Simulation summary

Calculations on MoCo₄ [I4/m, no. 87] with r2SCAN yield a min. optical phonon freq. at Γ (imag. as negative) of 163.4 cm⁻¹.
Calculations on NbAs [I4₁md, no. 109] with LDA (remark: without LO-TO splitting) yield a highest-frequency Γ mode without LO–TO splitting of 276 cm⁻¹. When it is measured, the highest zone-centre phonon is 268 cm⁻¹ (at room temperature, by Raman spectroscopy, on a single crystal).
With MACE-MPA-0 (machine-learned potential), we obtain for ordered MnFe₂Al₀.₅In₂.₅ [I4/mmm, no. 139] a maximum phonon frequency at Γ (simulation cell) of 247.7 cm⁻¹.
Calculations on CsCl-type VRu (-3% biaxial strain in the (111) plane) with r2SCAN yield an a-axis lattice constant of 2.960 Å, a mass per unit volume of 9.754 g/cm^3, an average distance from each atom to its closest neighbor of 2.527 Å, a shortest V–neighbor distance in the first coordination shell of 2.527 Å, a largest V–ligand distance in the first coordination shell of 2.671 Å and an ε⊥ (normal to the (111) plane) of 3.280 %. When unstrained VRu (Pm-3m) is measured, a = 2.99 Å (diffraction).
Calculations on ScAl4As5 [I-4] with PBEsol (remark: without LO-TO splitting) yield a highest-frequency Γ mode without LO–TO splitting of 337 cm⁻¹.
Calculations on Sc₂TiAuC [P4/mmm, no. 123] (at 4 GPa) with PBEsol+DMFT yield a calculated bandgap of 0.0 eV.
With AM05, we obtain for NiSnIn [Imma, no. 74] (remark: doubtful: it includes the strain energy of another functional's geometry) a formation energy per atom of -0.1 eV/atom.
Calculations on fergusonite YNbO₄ [C2/c, no. 15] with r2SCAN yield a volume per atom of 12 Å^3/atom. Experiment gives it a volume of 12.36 Å³/atom (diffraction).
With MACE-MPA-0 (machine-learned potential), we obtain for NiAs-type ScTe a volume per atom of 26 Å^3/atom.
With PBEsol, we obtain for RbTlSiSe₃ [P1, no. 1] a volume per atom of 30 Å^3/atom.
Calculations on TiSiO₄ [I4̄, no. 82] with PBEsol (remark: doubtful) yield a harmonic mean of the directional hole effective masses of 1.636 m_e.
Calculations on scheelite-type YVO4 [I41/a] with HSE06 yield a calculated bandgap of 4.3 eV. Experiment gives YVO4 (I41/amd) an optical gap of 4.0 eV (approximate absorption edge).
With BEEF-vdW, we obtain for Hf4C3N [Pm-3m] a volume per atom of 12 Å^3/atom.
With HSE06, we obtain for Mo₄AuC₂As [P6̄m2, no. 187] a calculated bandgap of 0.0 eV.
Calculations on ErCu4Zn [F-43m] (on the lattice of ScCu4Zn) with HISS yield a density of states N(E) averaged over approximately EF ± 0.2 eV of 0.350 states/eV per atom, a near-EF spin polarization of -0.34 % and a maximum spin magnetic moment on a single atom of 3.019 μB.
With r2SCAN, we obtain for Ca₃GeF₂ [Cmcm, no. 63] a formation energy per atom of -2.4 eV/atom.
With rSCAN, we obtain for Ta₃In [P6₃/mmc, no. 194] a density of states N(E) averaged over approximately EF ± 0.2 eV of 1.197 states/eV per atom.
With HSE06, we obtain for MgLaCu₂P₂ [P3̄m1, no. 164] a min. optical phonon freq. at Γ (imag. as negative) of 105.0 cm⁻¹.
Calculations on Mg5SSeTe3 [R3m] (-0.8% uniaxial strain along [0001]) with LDA yield an energy difference ΔE with respect to the unstrained lattice of 0.293 meV/atom and an axial stress under uniaxial loading (tensile positive) of -0.418 GPa.
With HSE06, we obtain for Mg3GeN [Pm-3m] a formation energy per atom of -0.4 eV/atom.
With PET-OMAD-S (machine-learned potential), we obtain for Ti₂Re [P3̄m1, no. 164] a formation energy per atom of -0.3 eV/atom.
Calculations on Ir₂RhPt [Pmm2, no. 25] with PET-OMat-S (machine-learned potential) yield a volume per atom of 15 Å^3/atom.
Calculations on Hg₄O₂TeS [Cm, no. 8] with MACE-MPA-0 (machine-learned potential) yield a VRH shear modulus G of 8.46 GPa, a VRH Young's modulus of 24.11 GPa, a maximum phonon frequency at Γ (simulation cell) of 351.9 cm⁻¹, a Hill-averaged Poisson ratio of 0.425, a polycrystalline longitudinal sound velocity of 2.742 km/s and a transverse sound velocity vt of the polycrystalline aggregate of 0.989 km/s.
Calculations on CuGa2AsS2 [I-4m2] with r2SCAN yield a calculated bandgap of 0.4 eV.
With HISS, we obtain for CaZr₂Ni₂ [I4/mmm, no. 139] a min. optical phonon freq. at Γ (imag. as negative) of 122.9 cm⁻¹.
With BEEF-vdW, we obtain for LaAg₃Al [Cm, no. 8] a formation energy per atom of -0.2 eV/atom.
With r2SCAN, we obtain for KInO₂ [R3̄m, no. 166] (remark: without LO-TO splitting) a highest-frequency Γ mode without LO–TO splitting of 488 cm⁻¹.
With r2SCAN, we obtain for Ag2ZnSnS4 [Pc] (-0.75% biaxial strain in the (001) plane) a volume per atom of 23 Å^3/atom.
Calculations on Bi2Cl2I3Br [P1] with r2SCAN+D3(BJ) yield a conduction-band effective mass of 0.64 m_e.
With PET-OMat-S (machine-learned potential), we obtain for CrB-type YSi (-1.6% uniaxial strain along [100]) a volume per atom of 22 Å^3/atom.
With SG4, we obtain for La₃O₄Cl [P4/mmm, no. 123] a volume per atom of 19 Å^3/atom.
Calculations on Ba₂GeSe₄ [Ama2, no. 40] (-2.4% biaxial strain in the (001) plane) with PBEsol yield an energy difference ΔE with respect to the unstrained lattice of 4.677 meV/atom and a mean in-plane stress σ∥ (positive = tensile) of -1.028 GPa.